Calculated properties

| crystal | symmetry | case | functional | remark | result | experiment |
|---|---|---|---|---|---|---|
| C14 Mn$_2$Zr | P6$_3$/mmc | FM | LDA | - | net magnetic moment μ 0.0 Bohr magnetons per atom | - |
| Rb$_2$ZrF$_6$ (rubidium hexafluorozirconate) | P$\bar{3}$m1 | - | PET-OMat-S (machine-learned potential) | - | average volume per atom 19 Å³/atom | volume 17.60 Å³/atom (diffraction) |
| K (potassium) | Im$\bar{3}$m | - | PBE | - | C$_{44}$ 4.13 GPa; ν$_{VRH}$ 0.320 | C44 1.9 GPa (300 K), Poisson's ratio 0.35 (bcc, 298 K, annealed) |
| Co$_5$PtFeMn | Pmmm | under uniaxial strain of +2% in the [010] direction, other dimensions fixed | PBE | - | mean distance to the closest neighbouring atom 2.495 Å; d$_{min}$(Pt–first shell) 2.578 Å; d$_{max}$ from Pt to its first coordination shell 2.631 Å | - |
| HfInN$_2$F | P$\bar{6}$m2 | - | PET-MAD-S 1.6 (machine-learned potential) | - | softest optical mode frequency at q = 0 (negative if unstable) -108.4 cm^-1 | - |
| ordered Mg$_{0.5}$Zn$_{0.5}$GeO$_3$ | R3 | - | MACE-MPA-0 (machine-learned potential) | without LO-TO splitting | highest phonon wavenumber at q = 0 (without LO–TO splitting) 651 cm^-1 | - |
| CuAlMo2O8 | P2 | - | PET-MAD-S 1.6 (machine-learned potential) | without LO-TO splitting | highest phonon wavenumber at q = 0 (without LO–TO splitting) 826 cm^-1 | - |
| HgCd$_2$S$_2$Se | P3m1 | ε$_{biax}$ = +0.8% in the (0001) plane | PBE+D3(BJ) | - | theoretical band gap 0.2 eV | - |
| Si$_2$GeO$_6$ | C2 | ε$_{biax}$ = +0.8% in the (001) plane | r2SCAN | doubtful | harmonic mean of the directional hole effective masses 3.251 m_e | - |
| TaSi | P6$_3$/mmc | under 4.5 GPa | LDA | - | theoretical band gap 0.0 eV | - |
| AlGa$_5$N$_6$ | Cm | ε$_{biax}$ = +4.5% in the (100) plane | GFN1-xTB (tight binding) | - | average volume per atom 14 Å³/atom | - |
| SnTaS$_4$ | P$\bar{3}$m1 | - | PBE | - | DOS near E$_F$ (about ±0.2 eV) 0.318 states/eV per atom | - |
| MoN | P63/mmc | +2% biaxial strain in the (0001) plane | PBE+rVV10L | - | theoretical band gap 0.0 eV | unstrained MoN (hexagonal, ordered, P63mc): band gap 0 eV (a metal, no gap) |
| hexagonal tungsten trioxide | P6/mmm | - | PBE | - | structural energy difference relative to the Pm$\bar{3}$m form 2.54 meV atom⁻¹ | - |
| CdZnSeTe | R3m | -3.6% biaxial strain in the (10-10) plane, other dimensions held | PET-OMat-S (machine-learned potential) | - | softest optical mode frequency at q = 0 (negative if unstable) 30.18 cm^-1 | - |
| TiCuO$_2$ | R$\bar{3}$m | - | PBEsol | - | unit-cell parameter a 2.914 Å; c-axis length 17.88 Å; calculated density 5.434 g/cc; mean distance to the closest neighbouring atom 1.900 Å; d$_{min}$(O–first shell) 1.860 Å; d$_{max}$ from O to its first coordination shell 2.021 Å | - |
| hexagonal lanthanum chloride | P6$_3$/m | - | r2SCAN | - | average volume per atom 27 Å³/atom | - |
| Mg2STe | P3m1 | -2% biaxial strain in the (0001) plane | PBEsol | - | strain-induced change in total energy 4.571 meV atom⁻¹; average in-plane stress (tensile positive) -1.374 GPa | - |
| anti-NiAs-type niobium nitride | - | starting from the P63/mmc structure | PBE | - | bulk elastic modulus 316 GPa | NbN (hexagonal epsilon-NbN, P63/mmc): bulk modulus 373.3 GPa (ceramic, 300 K, ultrasonic interferometry) |
| ordered Ru$_2$Sb$_{0.5}$P$_{0.5}$ | P4mm | with the lattice vectors of Ru$_4$AsP | PBEsol | - | DOS near E$_F$ (about ±0.2 eV) 0.850 states/eV per atom | - |
| LiInS | P4/mmm | - | PBE | - | bulk elastic modulus 30 GPa | - |
| SbPbBiO$_6$ | P312 | - | PBE | - | theoretical min. direct gap 1.406 eV | - |
| ordered In$_{0.75}$Al$_{0.25}$P | I2$_1$2$_1$2$_1$ | - | PBEsol | - | theoretical band gap 1.1 eV | In0.75Al0.25P (alloy, P63mc): band gap 2.05 eV (nanostructure, 300 K, cathodoluminescence) |
| ordered Ge$_{1.5}$Si$_{1.5}$N$_4$ | R3 | ε$_{biax}$ = -1.5% in the (0001) plane | PBE | - | theoretical band gap 3.3 eV | - |
| Mn$_3$NiN (manganese nickel nitride) | P4/mmm | - | PET-OMat-S (machine-learned potential) | - | C$_{44}$ 57.35 GPa; ν$_{VRH}$ 0.299; polycrystalline longitudinal sound velocity 5.813 km s⁻¹; transverse sound velocity v$_t$ of the polycrystalline aggregate 3.112 km s⁻¹; Θ$_D$ (elastic) 463.5 K | - |
| Ga2PAs | Pmn21 | -2% biaxial strain in the (001) plane | LDA+SOC | - | harmonic mean of the directional hole effective masses 0.136 m_e | - |
| Cu$_6$Ni$_2$Pt$_3$Co | Pmm2 | ε$_{biax}$ = +2.4% in the (100) plane | PBEsol | - | d$_{max}$ from Ni to its first coordination shell 2.676 Å; out-of-plane strain normal to (100) -1.797 % | - |
| ZnCdMgO$_3$ | Cm | +1.5% biaxial (001) strain at constant perpendicular cell length | HSE06@PBE | - | theoretical min. direct gap 2.260 eV | - |
| Sr3ZrHf2O9 | P4/mmm | -2.25% biaxial strain in the (110) plane | LDA | - | theoretical band gap 3.3 eV | - |
| Al$_2$FeLa$_3$O$_9$ | P4/mmm | - | LDA | - | DOS near E$_F$ (about ±0.4 eV) 0.186 states/eV per atom; spin polarization near the Fermi level -60.43 % | - |
| polar orthorhombic zirconia | - | ε$_{biax}$ = +2% in the (100) plane | PBEsol | doubtful | electron effective mass 1.59 m_e | - |
| ScLuSi$_2$O$_7$ | C2/c | C2 atomic arrangement with 33% mixed pairs | HSE06 | doubtful: a label or description may not fit the structure that was computed | theoretical band gap 6.5 eV | - |